Simulation summary

[rigid-ion Morse (force field)] Ba2SrTi3O9 (space group Cmmm), P = 4 GPa: volume = 12 Å³ per atom
[PBEsol] NaCl-type silver(I) iodide, biaxial ε∥ = +0.8%, (001) plane: density = 7.211 g/cm³, mean distance to the nearest neighbour = 2.971 Å, shortest distance from I to its first shell of neighbours = 2.971 Å, longest distance from I to its first shell of neighbours = 3.016 Å, strain normal to the (001) plane = -0.711 % [observed: unstrained AgI (phase not stated): density = 5.62 g/cm³]
[r2SCAN] NaLaTi2O6 (sodium lanthanum titanate) (space group Fm-3m): computed smallest direct gap = 2.239 eV
[PBE] La3ScAg4 (space group Im-3m): volume = 26 Å³ per atom
[r2SCAN] SrTi2Si2 (space group P-3m1): density of states within about 0.2 eV of the Fermi level = 0.327 states/eV per atom, spin polarisation near the Fermi level = 90.01 %, largest spin moment on one atom = 0.851 μB
[r2SCAN] thiospinel CoNi2S4 (space group Fd-3m), +2% biaxial strain in the (100) plane: volume = 15 Å³ per atom
[r2SCAN+rVV10] CoAl (space group R-3m), +1% biaxial strain in the (0001) plane, other dimensions held: density of states within about 0.2 eV of the Fermi level = 0.623 states/eV per atom, mean Fermi velocity = 3.543 10⁵ m/s, spin polarisation near the Fermi level = -48.96 %, largest spin moment on one atom = 1.802 μB
[PBEsol] MgZn4CdO6 (space group P3m1), biaxial ε∥ = +1.6%, (0001) plane: computed band gap = 0.4 eV
[r2SCAN] V5B2Si T2 phase, +3% axial strain in the [110] direction: volume = 11 Å³ per atom [observed: unstrained V5B2Si (I4/mcm): volume = 11.38 Å³/atom (diffraction)]
[GW (G0W0 from PBEsol)] MgZn2S2Se (space group P3m1), -3% biaxial strain in the (0001) plane: computed band gap = 2.6 eV
[PBE+D3(BJ)] ordered InTe0.5Se0.25S0.25 (space group P3m1), biaxial ε∥ = -0.75%, (0001) plane: energy relative to the unstrained cell = 0.967 meV/atom, mean in-plane stress, positive in tension = -0.513 GPa
[PBE+U] KCr4F13 (space group I-4): lattice constant a = 9.213 Å, lattice constant c = 5.130 Å
[SevenNet-l3i5 (machine-learned potential)] GeTi2O4 (space group Fd-3m): lowest optical phonon at the zone centre (negative if imaginary) = -239.6 cm⁻¹
[r2SCAN+rVV10] MnBr2 (manganese dibromide) (space group C2/m), +1.6% biaxial strain parallel to (001), zero out-of-plane strain: net magnetic moment = 0.0 μB per atom
[PET-OMAD-S+D3(BJ) (machine-learned potential)] Cu3BiS3 (space group P212121), -1.2% biaxial strain in the (100) plane: energy relative to the unstrained cell = 1.424 meV/atom, mean in-plane stress, positive in tension = -1.128 GPa
[PET-MAD-S 1.6 (machine-learned potential)] Zr2N2O (space group I4/mmm): lowest optical phonon at the zone centre (negative if imaginary) = 159.5 cm⁻¹